Rh1 Zn1 in Pm-3m; r2SCAN+SOC; average volume per atom 13.3 Å^3/atom
pyrite-type CdSe2; MACE-MPA-0 (machine-learned potential); average volume per atom 25.8 Å^3/atom
Ge2 La1 Rh1 Zn1 in I-4m2; DFT-PBEsol; average volume per atom 18.4 Å^3/atom
ordered Zn0.5Cd0.5S0.25Se0.25Te0.5 in Amm2; DFT-PBEsol; average volume per atom 27.1 Å^3/atom
Cu2 Hg1 S3 Se1 Si1 in Cm; DFT-PBEsol; average volume per atom 19.5 Å^3/atom
ScAlV2O8 in I-4m2; AM05; average volume per atom 11.0 Å^3/atom
HfNbVMoO6 in R3; SevenNet-0 (machine-learned potential); average volume per atom 12.2 Å^3/atom
ordered Pb2SnTe1.5Se1.5 in C2/m; DFT-HSE06; average volume per atom 31.1 Å^3/atom
H4 Pd1 Rb2 in I4/mmm; DFT-PBEsol; average volume per atom 20.7 Å^3/atom; vs measured: H4 Pd1 Rb2 (P42/mnm): volume 20.60 Å³/atom (diffraction)
Mg1 Ti1 Zn1 in P4/nmm; r2SCAN+D3(BJ); average volume per atom 17.0 Å^3/atom
MoInO4 in P21/c; DFT-PBEsol (remark: doubtful); average volume per atom 12.0 Å^3/atom
Ba1 Ca1 Pt1 in P4/nmm; DFT-PBEsol; average volume per atom 29.9 Å^3/atom
Co2 Cu3 Ti3 in P-62m; SevenNet-l3i5 (machine-learned potential) (remark: doubtful: it relaxed to a cell whose proportions differ from the given one's by over 8%); average volume per atom 13.6 Å^3/atom
Ca4 Ge1 S5 in I4; DFT (LDA); average volume per atom 21.2 Å^3/atom
ordered Sc0.2Al0.8N in Immm; PET-OMat-S (machine-learned potential); average volume per atom 9.1 Å^3/atom
Lu2 O1 S3 in Cm; r2SCAN+D4; average volume per atom 19.6 Å^3/atom
Ac1 Li3 P2 in P-3m1; DFT-PBEsol; average volume per atom 18.4 Å^3/atom
ordered Ba0.75Ca0.25Te in Cmmm; DFT-HSE06; average volume per atom 40.8 Å^3/atom
Ba2 Ir1 Ni1 Zn6 in R-3m; PET-OMat-S (machine-learned potential); average volume per atom 22.3 Å^3/atom
Nb2 Sc1 Ta6 in Immm; PET-OMAD-S (machine-learned potential); average volume per atom 18.0 Å^3/atom
ordered Ta0.5Nb0.5Ge2 in C2/m; PET-OMat-S (machine-learned potential); average volume per atom 16.6 Å^3/atom
Au3In5Sn in Imm2; MACE-MPA-0 (machine-learned potential); average volume per atom 25.2 Å^3/atom
Ag7 Cu4 Pd1 Ta4 in I4mm; EAM (force field) (remark: doubtful: it relaxed to a cell whose proportions differ from the given one's by over 8%); average volume per atom 16.0 Å^3/atom
Ba2 La1 O6 Ta1 in C2/m; WC; average volume per atom 16.0 Å^3/atom
ordered In0.2Al0.8As0.2Sb0.8 in R3m; SevenNet-l3i5 (machine-learned potential); average volume per atom 30.1 Å^3/atom
Cr3 Fe2 Ir4 in Immm; MACE-MPA-0 (machine-learned potential) (remark: not the ground state); average volume per atom 13.1 Å^3/atom
Co2Cu2Al in R-3m; DFT-r2SCAN; average volume per atom 11.3 Å^3/atom
C3 N1 V2 Zr2 in C2/m; DFT-HSE06; average volume per atom 10.5 Å^3/atom
Mg1 O3 Sn2 in Pmn2_1; DFT-HSE06; average volume per atom 19.5 Å^3/atom
Ge2 La1 Pd5 in C2/m; PET-MAD-S 1.6 (machine-learned potential); average volume per atom 17.7 Å^3/atom
Co1 Ni1 Ta1 in I4mm; EAM (force field) (remark: doubtful: it relaxed to a cell whose proportions differ from the given one's by over 8%); average volume per atom 12.8 Å^3/atom
Pd5S2 in C2/c; DFT-PBEsol; average volume per atom 14.7 Å^3/atom